Simulation summary

With DFT-r2SCAN, we obtain for Cd₃Hg₃Be₅ZnS₁₂ (space group P31m, no. 157) (-1.5% equibiaxial strain in (0001)) a unit cell dimension a of 6.458 Å, a lattice constant c of 13.09 Å, a crystallographic density Dx of 5.039 g/cc, a mean distance to the closest neighbouring atom of 2.263 Å, a shortest Hg–neighbor distance in the first coordination shell of 2.471 Å and a longest Hg bond length in the first coordination shell of 2.543 Å.
Calculations on Sb2Se3 (space group Pnma) (-4.5% uniaxial strain along [001]) with PBE+D3(BJ) yield a unit cell dimension a of 11.89 Å, a b lattice parameter of 4.043 Å, a lattice constant c of 10.80 Å, a crystallographic density Dx of 6.141 g/cc, a mean distance to the closest neighbouring atom of 2.706 Å and a shortest Se–neighbor distance in the first coordination shell of 2.659 Å. In the lab, Sb2Se3 (Pnma) shows a = 11.68, b = 3.98, c = 11.58 Å (diffraction, on the paper's own axes). In the lab, unstrained Sb2Se3 (orthorhombic, Pnma) shows a density of 5.81 g/cm³ (298 K).
With DFT-PBE, we obtain for PbBi (space group C2/m, no. 12) (-0.8% equibiaxial strain in (001)) a unit cell dimension a of 15.81 Å, a b lattice parameter of 4.706 Å, a lattice constant c of 7.577 Å, a crystallographic density Dx of 9.862 g/cc, a mean distance to the closest neighbouring atom of 3.199 Å and a shortest Pb–neighbor distance in the first coordination shell of 3.179 Å.
Calculations on Ga₄TeSeS₂ (space group P3m1, no. 156) (-1.2% equibiaxial strain in (0001)) with PBE+D3(BJ) yield a unit cell dimension a of 3.731 Å, a lattice constant c of 15.86 Å, a crystallographic density Dx of 4.774 g/cc, a mean distance to the closest neighbouring atom of 2.441 Å, a shortest S–neighbor distance in the first coordination shell of 2.389 Å and a longest S bond length in the first coordination shell of 2.392 Å.